Calculated properties

1. trigonal Mg₂SiO₄ (P3̄m1), +1.2% uniaxial deformation along [11̄00]: HSE12 calculated minimum direct band gap 7.160 eV; vs experiment: unstrained Mg2SiO4 (forsterite, olivine, Pnma): band gap 8.8 eV (approximate)
2. rock-salt CdS (Fm3̄m), +4.5% uniaxial deformation along [001]: mBEEF calculated minimum direct band gap 2.116 eV; vs experiment: unstrained CdS (P63mc): band gap 2.42 eV
3. rhombohedral Ca3SiO5 (R3m): HSE06 hybrid DFT calculated minimum direct band gap 4.822 eV
4. 4H-SiC, (101̄0) plane strained biaxially by +1%, remaining dimensions unchanged: HLE17 calculated minimum direct band gap 4.169 eV; vs experiment: unstrained SiC (3C, F-43m): smallest direct gap 6.0 eV (298 K)
5. ScNbS4 (P2/c): HSE06 hybrid DFT calculated minimum direct band gap 0.919 eV
6. orthorhombic HfO₂ (Pca2₁): TASK calculated minimum direct band gap 5.928 eV; vs experiment: HfO2 (monoclinic, P21/c): smallest direct gap 5.61 eV (powder, 300 K, diffuse reflectance)
7. rhombohedral Ga₅InSb₆ (R3), biaxially strained by +1% in the (0001) plane: r2SCAN0 calculated minimum direct band gap 1.214 eV
8. rhombohedral ordered Cd₀.₂₅Zn₀.₇₅S₀.₇₅Se₀.₂₅ (R3m): HSE06 hybrid DFT calculated minimum direct band gap 2.322 eV
9. SiGe (P4322), +1.2% uniaxial strain along [001]: WC calculated minimum direct band gap 0.491 eV
10. rhombohedral ordered Mg₀.₄Cd₀.₂Zn₀.₄Se (R3m), (0001) plane strained biaxially by +1.5%, remaining dimensions unchanged: PBEsol+D3(BJ) calculated minimum direct band gap 1.234 eV
11. rhombohedral ordered Zn₀.₂Cd₀.₈S₀.₄Se₀.₆ (R3m), (0001) plane strained biaxially by +2%, remaining dimensions unchanged: HSE06 hybrid DFT calculated minimum direct band gap 1.488 eV, E(ε) − E(0) 7.738 meV per atom, half-trace of the in-plane stress tensor (compression negative) 2.253 GPa
12. trigonal Al₂SrC₂ (P3̄m1), (0001) plane strained biaxially by +2.4%, remaining dimensions unchanged: GGA-PBEsol calculated minimum direct band gap 1.371 eV
13. monoclinic Y₂Se₃ (C2/m), biaxially strained by -3% in the (001) plane: HSE06 hybrid DFT calculated minimum direct band gap 2.571 eV, E(ε) − E(0) 15.73 meV per atom, half-trace of the in-plane stress tensor (compression negative) -3.038 GPa
14. monoclinic GaIn₂K₃O₆ (C2/m): r2SCAN meta-GGA calculated minimum direct band gap 3.215 eV
15. orthorhombic ordered K₀.₅Rb₁.₅PdH₂ (Amm2), -1.6% uniaxial deformation along [010]: DD-RSH-CAM calculated minimum direct band gap 2.639 eV
16. orthorhombic Ge₃Si₂C₃ (Fmm2): r2SCAN meta-GGA calculated minimum direct band gap 0.694 eV
17. tetragonal Sc₂CuAgSe₄ (I4̄2m), +1.5% uniaxial deformation along [001]: AM05 calculated minimum direct band gap 1.361 eV
18. BaCa2MgSi2O8 (P-3): GGA-PBEsol calculated minimum direct band gap 5.276 eV
19. monoclinic AsSeCl (C2/m), under an applied pressure of 1 GPa: optB88-vdW calculated minimum direct band gap 1.344 eV
20. tetragonal ordered Hg₀.₂Zn₀.₈Te₀.₈S₀.₂ (I4̄): DFT-LDA calculated minimum direct band gap 0.949 eV
21. Ruddlesden-Popper SnBa₂O₄ (I4/mmm), strained +3% in shear between [001] and [100]: WC calculated minimum direct band gap 3.163 eV
22. tetragonal ordered Ba₀.₇₅Ca₀.₂₅Se (P4/mmm), -1.5% uniaxial deformation along [110]: RS-DDH calculated minimum direct band gap 3.123 eV
23. monoclinic ordered Ga₀.₅Al₀.₂₅In₀.₂₅As₀.₇₅Sb₀.₂₅ (Cm), biaxially strained by +2% in the (100) plane: HSEsol+SOC calculated minimum direct band gap 0.650 eV, E(ε) − E(0) 9.225 meV per atom, half-trace of the in-plane stress tensor (compression negative) 2.859 GPa
24. half-Heusler PtScSb, (110) plane strained biaxially by -3%, remaining dimensions unchanged: WC calculated minimum direct band gap 1.058 eV
25. HP1-SiS₂, under an applied pressure of 8 GPa: DFT-LDA calculated minimum direct band gap 1.655 eV
26. Zr3N4 (Pnma): MS-B86bl calculated minimum direct band gap 1.284 eV; vs experiment: Zr3N4 (cubic (c-Zr3N4), I-43d): band gap 1.6 eV
27. BeAg2SnSe4 (I-4): evGW0@r2SCAN calculated minimum direct band gap 1.405 eV
28. trigonal ZnSr₂BaSi₂O₈ (P3̄m1), biaxially strained by -1.5% in the (112̄0) plane: DD-r2SCANH calculated minimum direct band gap 8.351 eV
29. Cs4Au2BiSb (Amm2): r2SCAN50 calculated minimum direct band gap 3.492 eV
30. tetragonal WTa₂HfO₁₀ (P4mm): PBEsol+U calculated minimum direct band gap 1.933 eV
31. monoclinic BaSi₄O₉ (C2), keeping the PbSi₄O₉ lattice: GW (G0W0 from PBEsol) calculated minimum direct band gap 7.018 eV
32. monoclinic Sn₃Ge₃Se₂Te₄ (Cm), under an applied pressure of 6 GPa: PBE0 calculated minimum direct band gap 0.564 eV